Within PET-OMat-S (machine-learned potential), CaSO4 in I41/amd is found to have a V/N of 12.9 Å^3/atom. Experimentally, CaSO4 (Cmcm) has a volume of 12.72 Å³/atom (diffraction).
Within DFT (PBEsol), MgGa$_2$Te$_4$ in P$\bar{4}$2m, No. 111 is found to have a V/N of 31.4 Å^3/atom.
Within r2SCAN+SOC, BaMg$_2$AgAu in I4mm, No. 107 is found to have a V/N of 25.7 Å^3/atom.
Within PET-OMAD-S (machine-learned potential), Sc$_4$YN$_5$ in Immm, No. 71 is found to have a V/N of 11.8 Å^3/atom.
Al5N4Sb in I-4m2 was studied in DFT (PBEsol), where its V/N equals 13.5 Å^3/atom.
CaCu$_2$Sn in P4/mmm, No. 123 was studied in DFT (PBEsol), where its V/N equals 18.5 Å^3/atom.
Within revTPSS, omega-phase niobium is found to have a V/N of 18.3 Å^3/atom. In the lab, Nb (Im-3m) shows a volume of 18.56 Å³/atom (diffraction).
Sc$_2$ZrIn in P4/mmm, No. 123 was studied in DFT (PBEsol), where its V/N equals 22.3 Å^3/atom.
Zn$_3$BeN$_2$O in P4/mmm, No. 123 was studied in DFT (PBEsol), where its V/N equals 10.1 Å^3/atom.
Within PET-MAD-S 1.6 (machine-learned potential), Ba$_2$SrPbTe$_2$S$_2$ in P2/m, No. 10 is found to have a V/N of 35.1 Å^3/atom.
Within DFT (PBEsol), zinc silicon nitride in R$\bar{3}$m, No. 166 (under 8 GPa pressure) is found to have a V/N of 8.3 Å^3/atom.
Within r2SCAN+SOC, BaCaMo4O8 in Amm2 is found to have a V/N of 11.9 Å^3/atom.
Within EAM (force field), Zr$_8$FeNiCo$_2$ in P422, No. 89 (remark: doubtful: it relaxed to a cell whose proportions differ from the given one's by over 8%) is found to have a V/N of 18.0 Å^3/atom.
Within vdW-DF3-opt1, ordered Mg$_{0.5}$Hg$_{0.5}$Te in P$\bar{4}$m2, No. 115 is found to have a V/N of 34.3 Å^3/atom.
RuRhZnSn in F-43m was studied in optB88-vdW, where its V/N equals 15.3 Å^3/atom.
Pt$_2$B in P6$_3$/mmc, No. 194 was studied in DFT-LDA, where its V/N equals 12.4 Å^3/atom.
Within SevenNet-l3i5 (machine-learned potential), Ti$_2$Ru$_3$Al in P4/mmm, No. 123 (under biaxial strain of +2.4% in the (001) plane) is found to have a V/N of 14.7 Å^3/atom.
Within rSCAN, CaInGeH in P3m1, No. 156 is found to have a V/N of 20.2 Å^3/atom.
Within HSE06+D3(BJ), ZrSnPt3Se10 in P3m1 (at 1.5 GPa) is found to have a V/N of 20.6 Å^3/atom.
TlNbOBr$_4$ in C2, No. 5 (under 2 GPa pressure) was studied in rev-vdW-DF2, where its V/N equals 25.5 Å^3/atom.
Within DFT-LDA, magnesium germanium phosphide in I$\bar{4}$2d, No. 122 (under biaxial strain of +2% in the (100) plane) is found to have a V/N of 21.9 Å^3/atom.
rhombohedral indium monoselenide (under biaxial strain of -1.2% in the (0001) plane) was studied in r2SCAN+D3(BJ), where its V/N equals 29.1 Å^3/atom.
PdIn in R$\bar{3}$m, No. 166 was studied in HSE06 hybrid DFT, where its V/N equals 17.5 Å^3/atom.
zinc indium selenide in P$\bar{4}$2m, No. 111 (under biaxial strain of +2% in the (001) plane) was studied in DFT-LDA, where its V/N equals 26.0 Å^3/atom. In the lab, unstrained ZnIn2Se4 (I-4) shows a volume of 26.60 Å³/atom (diffraction).
Within HSE06 hybrid DFT, InVO$_2$ in R$\bar{3}$m, No. 166 is found to have a V/N of 12.9 Å^3/atom.
Zn$_3$Cd$_2$In$_2$S$_8$ in F222, No. 22 was studied in HSE06 hybrid DFT, where its V/N equals 23.4 Å^3/atom.
Within SevenNet-l3i5 (machine-learned potential), A15 niobium-germanium is found to have a V/N of 17.4 Å^3/atom. In experiments on it, the volume is 17.25 Å³/atom (diffraction).
ordered Zr$_{0.5}$Ti$_{1.5}$BS in P3m1, No. 156 was studied in r2SCAN-L, where its V/N equals 14.1 Å^3/atom.
ordered K$_{0.5}$Na$_{0.5}$TlBr$_2$ in P2/m, No. 10 was studied in r2SCAN meta-GGA, where its V/N equals 34.3 Å^3/atom.
triclinic Cs<sub>2</sub>SSe<sub>4</sub>Ta<sub>2</sub>Te in No. 1 was studied in DFT (PBEsol), where its V/N equals 29.8 Å^3/atom.
Within r2SCAN meta-GGA, Na$_2$HfSO$_6$ in R$\bar{3}$, No. 148 is found to have a V/N of 10.0 Å^3/atom.
Hf$_2$VC in P6$_3$/mmc, No. 194 was studied in HSE06 hybrid DFT, where its V/N equals 16.3 Å^3/atom.